| Compound | Space group | Theory | Result | experimental value |
|---|---|---|---|---|
| MnKO2 | No. 122 | r2SCAN+rVV10 | maximal altermagnetic spin-splitting energy 0.05 eV; E(lowest non-altermagnetic order) − E(lowest altermagnetic order) 30.6 meV per magnetic atom | - |
| Si | P43212 | r²SCAN | volume per atom 18.4 Å³/atom | Si (Fd-3m): volume = 20.02 Å³/atom (298 K, diffraction) |
| B2 RuSc | - | r²SCAN | incompressibility 152 GPa | - |
| Y2BiO3Br3 | P21/m | r2SCAN+rVV10 | crystal density 6.09 g/cm^3; energy relative to competing phases -12 meV/atom; crystal binding energy relative to isolated atoms 5.31 eV per atom | - |